Within HSE12, nickel tantalate (space group P42/mnm, No. 136) is found to have a net spin moment of 0.22 μB/atom.
Within HSE06, MnPd2In (space group Fm-3m, No. 225) is found to have a net spin moment of 1.18 μB/atom.
Within rMS-RPBEl, ZrTaFeAl3 (space group R3m, No. 160) is found to have a net spin moment of 0.36 μB/atom.
Within PBEsol, Cu2MnSiSe4 (space group Fmm2) is found to have a net spin moment of 0.00 μB/atom.
Mg3VO4 (space group P2/c, No. 13) was studied in AK13, where its net spin moment equals 0.00 μB/atom.
Within r2SCAN, CaInCrF6 (space group P312, No. 149) (at the lattice parameters of CaInVF6) is found to have a net spin moment of 0.33 μB/atom.
Within BEEF-vdW, VSe2 (space group R3m) is found to have a net spin moment of 0.33 μB/atom.
Within GAM, Mo2Ru3Ni (space group P-6m2, No. 187) is found to have a net spin moment of 0.13 μB/atom.
HfCo2Au (space group P4/mmm, No. 123) was studied in LDA, where its net spin moment equals 0.21 μB/atom.
full-Heusler Co2FeAl (-3.6% [001] uniaxial strain, lateral dimensions fixed) was studied in MVS, where its net spin moment equals 1.32 μB/atom. When unstrained Co2FeAl (L2_1 Heusler, partly disordered, Fm-3m) is measured, the saturation moment per atom is 1.323 μB (SQUID magnetometry).
manganous oxide (space group R3m, No. 160) (at the lattice parameters of CoO) was studied in TM, where its net spin moment equals 0.00 μB/atom.
Within HSE06, Y6Co4NiPd (space group I4/mmm, No. 139) (under uniaxial strain of -1.2% in the [100] direction) is found to have a net spin moment of 0.19 μB/atom.